Formula, Space group, Case, measured, Theory, Remark, Result
rhombohedral Al2 Ga2 P3 Sb1, "R3m, No. 160", "As substitutional on Sb, site fraction 1/4", -, PET-MAD-S 1.6 (machine-learned potential), -, ΔE_sub -1.05 eV
wurtzite lithium chloride, -, "Te substitutional on Cl, site fraction 1/24", -, LAK, -, total spin moment m_s of the cell 1 Bohr magnetons; maximum local spin moment 0.445 Bohr magnetons
orthorhombic C1 Hf1 N2 Ti2, "Imm2, No. 44", "(0 1 0) slab, t_film = 4.3 Å", -, GGA-PBE, -, electron work function 2.71 eV
layered LiMoO2, "R-3m, No. 166", "(11-20) slab, t_film = 6.9 Å", -, GGA-PBE, -, electron work function 3.38 eV
SnGe2STe2, Cm, "(010) surface, 4.2 Å film", -, DFT-LDA, -, ionisation energy 5.09 eV
tetragonal ordered In0.5Al0.5N, "I-42d, No. 122", "(1 1 0) slab, t_film = 6.6 Å", "In0.5Al0.5N (alloy, wurtzite, P63mc): optical gap 2.56 eV (film, sputtered on sapphire, degenerate n-type 10^20-10^21 cm-3, Burstein-Moss shifted)", HSE, -, calculated minimum vertical band gap 2.526 eV
CsCl-type SiRu, Pm-3m, -, -, r²SCAN, -, mean atomic volume 12.3 Å3/atom
rhombohedral alumina (Al2O3), "R3m, No. 160", "neutral native Al interstitial, 35-site supercell, μ_Al at the Al-rich limit", -, GGA-PBEsol, doubtful: it includes the strain energy of another functional's geometry, ΔE_f 5.48 eV
trigonal Ca2 H9 Mg1 Ni3, "P-3m1, No. 164", -, -, revPBE, -, "density of states within about 0.4 eV of the Fermi energy 0.155 states/eV per atom; energy of mixing ΔE_mix (reference states: CaNiH3 and MgNiH3, both in space group R-3m) 1.067 meV per atom"
tetragonal Al2 Ba1 Te4, "I422, No. 97", -, -, r²SCAN, doubtful: it includes the strain energy of another functional's geometry, E_f -1.06 eV/atom
rhombohedral Ba1 Pb1 S2, "R-3m, No. 166", "Sb substitutional on S, site fraction 1/14", -, GGA-PBEsol, -, total spin moment m_s of the cell 0.991 Bohr magnetons; maximum local spin moment 0.186 Bohr magnetons
Ge7Si, P3m1, -, -, r²SCAN, -, lattice constant a 3.980 Å; cell parameter along the c axis 13.07 Å
orthorhombic Ag3 Ga2 Zn3, "Amm2, No. 38", "Al substitutional on Zn (site 1 of 2), site fraction 1/12", -, GGA-PBEsol, -, lattice constant a 4.803 Å; lattice constant b 5.591 Å; cell parameter along the c axis 9.352 Å; avg. dopant–NN distance (12 neighbors) 2.823 Å; relative change in mean atomic volume 0.751 %
rhombohedral Sb2 Se2 Sn1 Te2, "R3m, No. 160", "free-standing 2D crystal, thickness 1 layer", -, DFT-LDA, -, E_f -0.20 eV/atom
VCo2Sn, Fm-3m, -, volume 13.46 Å³/atom (diffraction), GGA-PBE, -, mean atomic volume 13.6 Å3/atom
SnGeS4, P2/m, "sheet, 2 layers", -, DFT-LDA, -, EA 5.73 eV
TiTaAl6, Cmmm, "Nb substituting for Ta, 1 in 4", -, GGA-PBE, -, density of states within about 0.4 eV of the Fermi energy 0.320 states/eV per atom
baddeleyite-type TaNO, -, "neutral native O interstitial, 24 atoms/cell", -, GGA-PBE, -, greatest distance moved by any host atom 0.203 Å
trigonal B6 N5 P1, "P31m, No. 157", -, -, GGA-PBEsol, -, mean atomic volume 6.8 Å3/atom
rhombohedral yttrium orthoaluminate (YAlO3), "R32, No. 155", "neutral Al monovacancy, 40 atoms/cell", -, r²SCAN, -, total spin moment m_s of the cell 3 Bohr magnetons; maximum local spin moment 0.430 Bohr magnetons
Au3Li, Pm-3m, -, -, PET-OMAD-S (machine-learned potential), -, E_f -0.36 eV/atom
trigonal ordered Mg0.5Zn0.5O, "P3m1, No. 156", -, "Mg0.5Zn0.5O (alloy, P63mc): band gap 4.5 eV (film)", PBE0@PBE, -, calculated minimum vertical band gap 4.213 eV
CuPt-ordered InAs0.5Sb0.5, -, "(11-20) slab, t_film = 8.9 Å", -, MACE-MPA-0 (machine-learned potential), -, surface energy σ 0.39 J/m2
W3Mo, Cmmm, "(010) surface, 6.7 Å film", -, DFT-LDA, -, electron work function 5.04 eV